Calculated properties

We ran DFT (PBEsol) on α-WSi2 and found that its V/N is 13 A^3/atom. When WSi2 (I4/mmm) is measured, the volume is 13.48 Å³/atom (diffraction).

We ran DFT (PBE) on W3MoSi8 (Cmmm) and found that its V/N is 14 A^3/atom.

We ran GFN1-xTB (tight binding) on InGa2Al2As2P3 (Cm) and found that its V/N is 23 A^3/atom.

When FeNiB2 (Pmn21) is calculated with DFT (PBE), the V/N is 8 A^3/atom.

We ran PET-MAD-S 1.6 (machine-learned potential) on Al12As9Sb2P (Pm) and found that its V/N is 24 A^3/atom.

When CsMgCl3 (R-3m) is calculated with r2SCAN meta-GGA, the V/N is 27 A^3/atom.

When HfSiC2 (Cm) is calculated with PET-MAD-S 1.6 (machine-learned potential), the V/N is 13 A^3/atom.

When Cs2SiCl5F (I4mm) is calculated with DFT (PBEsol), the V/N is 28 A^3/atom.

We ran DFT (PBEsol) on Ba2Sn2Hf3ZrO12 (Cm) and found that its V/N is 14 A^3/atom.

When PdNiSi2 (P21/m) is calculated with DFT-LDA, the V/N is 13 A^3/atom.

We ran DFT (PBE) on MoW3O12 (Im-3m) and found that its V/N is 14 A^3/atom.

When TiSe (P63/mmc) is calculated with PET-OMat-S (machine-learned potential), the V/N is 17 A^3/atom. In the lab, TiSe (P63/mmc) shows a volume of 17.06 Å³/atom (diffraction).

When InGa2SbAs2 (P3m1) is calculated with DFT-LDA, the V/N is 26 A^3/atom.

We ran DFT (PBEsol) on Li2AlBS4 (I-4) and found that its V/N is 17 A^3/atom.

We ran SevenNet-l3i5 (machine-learned potential) on TiB (Pnma) and found that its V/N is 11 A^3/atom. Measurements on it find a volume of 10.67 Å³/atom (diffraction).

When pyrochlore-type La2Zr2O7 is calculated with SevenNet-0+D3(BJ) (machine-learned potential), the V/N is 14 A^3/atom. When it is measured, the volume is 14.35 Å³/atom (diffraction).